Simulation summary

* pyrite-type IrTe2: r2SCAN density 10.79 g/cm³, mean distance to the nearest neighbour 2.683 Å, lattice constant a 6.506 Å, mean distance from the Ir site to its 6 nearest neighbours 2.683 Å [lab value: a = 6.432 Å (powder); IrTe2 (P-3m1): density = 10.3 g/cm³ (X-ray density)]
* Bi3Ag (Pm-3m): LDA (remark: doubtful) mean Fermi velocity 5.750 10⁵ m/s
* PdCo (P3m1), -2.4% uniaxial deformation along [0001]: EAM (force field) volume 13 Å³ per atom
* TiPbLiH6 (P42/mmc): PBE volume 12 Å³ per atom
* Sn4Ge9C3 (P3m1): PBEsol volume 21 Å³ per atom
* Ga3InAl2N3As3 (P31m): MACE-MPA-0 (machine-learned potential) elastic constant C44 35.50 GPa, Poisson's ratio (Hill average) 0.304, Vickers hardness (empirical estimate) 5.367 GPa, longitudinal speed of sound in a polycrystal 4.922 km/s, transverse speed of sound in a polycrystal 2.612 km/s, elastic Debye temperature 337.2 K
* InAlO3 (Imma), -1% biaxial strain in the (010) plane: PBE longest distance from O to its first shell of neighbours 2.059 Å, strain normal to the (010) plane 0.839 %
* CoH3 (R-3c): PBEsol (remark: doubtful: it includes the strain energy of another functional's geometry) energy of formation 0.1 eV per atom
* GeS (R3m), +1.5% (0001) biaxial strain: PBE volume 21 Å³ per atom [lab value: unstrained GeS (Pnma): volume = 20.54 Å³/atom (diffraction)]
* ordered HgSe0.5Te0.5 (P-4m2), -3% uniaxial deformation along [001]: MACE-MPA-0 (machine-learned potential) volume 34 Å³ per atom
* Zn2TlNaF6 (Pmm2), pressure: 7.5 GPa: PBEsol lattice constant a 3.953 Å, lattice constant b 7.895 Å, lattice constant c 3.959 Å, density 6.345 g/cm³, mean distance to the nearest neighbour 2.106 Å, shortest distance from Tl to its first shell of neighbours 2.790 Å
* ordered Sn0.25Si0.75O2 (C2/m): r2SCAN lattice constant a 8.560 Å, lattice constant b 5.666 Å, lattice constant c 4.347 Å, density 5.216 g/cm³, mean distance to the nearest neighbour 1.804 Å, β of the conventional cell 91.71 °